compound, symmetry, functional, remark, volume [Å³ per atom], observed
NbFeS5, P21/m, r2SCAN+rVV10, doubtful, 18.5, -
Au3Rb2CsSbAs, R3m, PET-OMat-S (machine-learned potential), -, 34.9, -
BiIr4Sb3Se4, R3, r2SCAN, -, 20.5, -
ZnAu2Fe, Fm-3m, PBEsol, -, 14.9, -
Ba4N2BrI, C2/m, SevenNet-0 (machine-learned potential), -, 31.4, -
CrMo, Pm-3m, PBEsol, -, 13.3, -
Pt4CuAgGa2, Cmmm, PET-OMAD-S (machine-learned potential), -, 14.4, -
CdZnCsBO3Cl2, R3, r2SCAN, -, 25.0, -
Ba5Sb2O2, C2/m, PBEsol+D3, -, 32.2, -
Cu2Te, Cmcm, r2SCAN+rVV10, -, 19.4, -
Sr5Ta4O15, P-3m1, PBEsol, -, 13.2, -
WZr2Hf3Si6C12, P31m, r2SCAN, -, 12.9, -
SnZr2HfO8, P-42m, HSE06, -, 11.1, -
Rh2FeS4, Fd-3m, optB88-vdW, -, 16.4, -
Cs3RbBr4F4, Amm2, PET-MAD-S 1.6 (machine-learned potential), -, 30.1, -
Sc4Y3GdO12, Pm, PBEsol, -, 12.1, -
In4AgAu, P4/mmm, r2SCAN+SOC, -, 23.7, -
MnCrVGe, F-43m, MACE-MPA-0 (machine-learned potential), -, 12.3, -
W2Zr, P6_3/mmc, PET-OMat-S (machine-learned potential), -, 18.8, W2Zr (Fd-3m): volume 18.51 Å³/atom (diffraction)
InPt2Y, P2_1/m, r2SCAN, -, 20.2, -
InN, P4_2/mnm, PET-MAD-S 1.6 (machine-learned potential), -, 16.2, InN (P63mc): volume 15.39 Å³/atom (diffraction)
CrMo2TiC4, Pmm2, PBEsol, -, 9.7, -
Al2NiTb, Cmcm, r2SCAN, -, 17.7, -
Nb2V3Mo2, R-3m, r2SCAN, -, 15.3, -